Computed values

BiInSe₃ (space group R3m), external pressure of 3 GPa by PET-OMat-S+D3(BJ) (machine-learned potential) (remark: without LO-TO splitting) -> maximum zone-center phonon frequency (no LO-TO splitting) 200 cm^-1
Zr₂Al (space group I4/mcm), uniaxial [100] strain of +3% by DFT-PBEsol (remark: without LO-TO splitting) -> maximum zone-center phonon frequency (no LO-TO splitting) 396 cm^-1
ZrRhNiCu (space group Pmmm), +3% uniaxial strain along [001] by DFT-r2SCAN (remark: without LO-TO splitting) -> maximum zone-center phonon frequency (no LO-TO splitting) 226 cm^-1
β-TaNO, (001) biaxial strain, ε = -2% by DFT-PBEsol (remark: without LO-TO splitting) -> maximum zone-center phonon frequency (no LO-TO splitting) 865 cm^-1 [experimental value: unstrained TaNO (P21/c): highest zone-centre phonon 835 cm⁻¹ (powder, Raman at ambient conditions)]
Sb₂Se₂Te (space group R-3m) by r2SCAN+D3(BJ) (remark: without LO-TO splitting) -> maximum zone-center phonon frequency (no LO-TO splitting) 197 cm^-1
CuAlBr₄ (space group I-4) by PET-OMAD-S+D3(BJ) (machine-learned potential) (remark: without LO-TO splitting) -> maximum zone-center phonon frequency (no LO-TO splitting) 381 cm^-1
CaIr₂SiP (space group I4mm) by DFT-PBEsol (remark: without LO-TO splitting) -> maximum zone-center phonon frequency (no LO-TO splitting) 479 cm^-1
NbAgCo₃Ni (space group R3m), +1.5% (0001) biaxial strain, out-of-plane dimension fixed by CHGNet 0.3.0 (machine-learned potential) (remark: without LO-TO splitting) -> maximum zone-center phonon frequency (no LO-TO splitting) 258 cm^-1
Ti₅In₃ (space group Cmmm) by DFT-PBEsol (remark: without LO-TO splitting) -> maximum zone-center phonon frequency (no LO-TO splitting) 265 cm^-1
In₂AlN₃ (space group P6₃mc) by DFT-PBEsol (remark: without LO-TO splitting) -> maximum zone-center phonon frequency (no LO-TO splitting) 778 cm^-1
15R-ZnS (space group R3m), +2.4% uniaxial strain along [11-20] by DFT-r2SCAN (remark: without LO-TO splitting) -> maximum zone-center phonon frequency (no LO-TO splitting) 338 cm^-1 [experimental value: unstrained ZnS (F-43m): highest zone-centre phonon 277 cm⁻¹ (Raman scattering at room temperature)]
Al₂PSb (space group R3m) by DFT-PBEsol (remark: without LO-TO splitting) -> maximum zone-center phonon frequency (no LO-TO splitting) 413 cm^-1
CaInAlGe₂ (space group P3m1) by HISS (remark: without LO-TO splitting) -> maximum zone-center phonon frequency (no LO-TO splitting) 290 cm^-1
BiTeF (space group P63mc) by DFT-r2SCAN (remark: without LO-TO splitting) -> maximum zone-center phonon frequency (no LO-TO splitting) 213 cm^-1
PdPtGe (space group P4/nmm) by DFT-PBEsol (remark: without LO-TO splitting) -> maximum zone-center phonon frequency (no LO-TO splitting) 282 cm^-1
ScAgCuGa (space group F-43m) by DFT-HSE06 (remark: without LO-TO splitting) -> maximum zone-center phonon frequency (no LO-TO splitting) 234 cm^-1
InAl3SbAs3 (space group Pm) by PET-MAD-S 1.6 (machine-learned potential) (remark: without LO-TO splitting) -> maximum zone-center phonon frequency (no LO-TO splitting) 351 cm^-1
Nb2AgC (space group P63/mmc) by DFT-r2SCAN (remark: without LO-TO splitting) -> maximum zone-center phonon frequency (no LO-TO splitting) 646 cm^-1
BiSbAs₂ (space group R3m) by r2SCAN+D3(BJ) (remark: without LO-TO splitting) -> maximum zone-center phonon frequency (no LO-TO splitting) 219 cm^-1
WCu₂ (space group P6/mmm) by DFT-PBEsol (remark: without LO-TO splitting) -> maximum zone-center phonon frequency (no LO-TO splitting) 272 cm^-1
H₂SO₄ (space group C2/c), external pressure of 3 GPa by DFT (LDA) (remark: without LO-TO splitting) -> maximum zone-center phonon frequency (no LO-TO splitting) 2348 cm^-1
ZnSiSb₂ (space group I-42d) by DFT-PBEsol (remark: without LO-TO splitting) -> maximum zone-center phonon frequency (no LO-TO splitting) 337 cm^-1
BaAgSeF (space group P4/nmm), uniaxial [100] strain of +3% by DFT (LDA) (remark: without LO-TO splitting) -> maximum zone-center phonon frequency (no LO-TO splitting) 269 cm^-1
Ti₅MoCo₄ (space group P4/mmm), (110) biaxial strain, ε = -0.75% by MACE-MPA-0 (machine-learned potential) (remark: without LO-TO splitting) -> maximum zone-center phonon frequency (no LO-TO splitting) 317 cm^-1